(100) Cr2Si2Yb surface (I4/mmm), 7.4 Å thick film by mBEEF (remark: doubtful; 4f moments left out) → near-Fermi-level density of states (DOS, window half-width ≈ 0.2 eV) 0.572 states/eV per atom, spin polarisation near the Fermi level -8.69 %, largest local spin magnetic moment μ_spin 3.134 Bohr magnetons
cubic F6Rb2Ti (Fm-3m), Cl dopant on a F site, 1/24 substitution by HISS → theoretical largest energy gap near the Fermi level 6.167 eV, theoretical occupied-unoccupied gap 6.167 eV
Cr2MnS4 (P-1), neutral Mn self-interstitial, 28-atom host supercell by r2SCAN (remark: doubtful: the moment doesn't fit the electron count, so bands are partly filled on this k-mesh) → theoretical occupied-unoccupied gap 0.000 eV
BaBi2PdRh (P21/m) by PBEsol → bulk elastic modulus 80 GPa
PtBi2Se (R-3m), (11-20) surface, 5.9 Å film by HISS → electron work function 4.63 eV
Zr3CoNi2Al3 (P-62m) by r²SCAN+rVV10 → mean atomic volume 15.7 A^3/atom
CoCu2GeS4 (I-42m), Cd dopant on a Cu site, 1/8 substitution by LDA (remark: not the ground state) → M_tot per cell 11 Bohr magnetons, largest local spin magnetic moment μ_spin 2.072 Bohr magnetons
BeSe2Zn (Cm), neutral Se self-interstitial, 32-atom host supercell by PBEsol → theoretical largest energy gap near the Fermi level 1.924 eV, theoretical occupied-unoccupied gap 1.924 eV
Ca2IrSr (Cmcm), neutral Sr-on-Ca antisite defect, 24-atom supercell, elemental reference states by r2SCAN → E_form 0.28 eV
(110) SbTeY2 surface (P4/mmm), 9.2 Å thick film by LDA (remark: doubtful) → near-Fermi-level density of states (DOS, window half-width ≈ 0.2 eV) 0.385 states/eV per atom
SiZr2 (I4/mcm) by PBEsol → mean atomic volume 18.9 A^3/atom [experiment: volume = 19.29 Å³/atom (diffraction)]
(11-20) ordered AlP0.75As0.25 surface (P3m1), 5.8 Å thick film by r2SCAN → CBM depth below vacuum 4.36 eV
ScIrBi (F-43m), (110) surface, 11.3 Å film by PBEsol → near-Fermi-level density of states (DOS, window half-width ≈ 0.2 eV) 0.771 states/eV per atom
CdO6Sb2 (P-31m), As dopant on a Sb site, 1/6 substitution by PBEsol → substitution energy 0.70 eV
(110) Ca2Ga6Zn surface (C2/m), 15.1 Å thick film by PBEsol → surface energy per unit area 0.89 J m⁻²
Ga5Zr3 (Cmcm) by PET-OMAD-S (machine-learned potential) → formation energy -0.67 eV per atom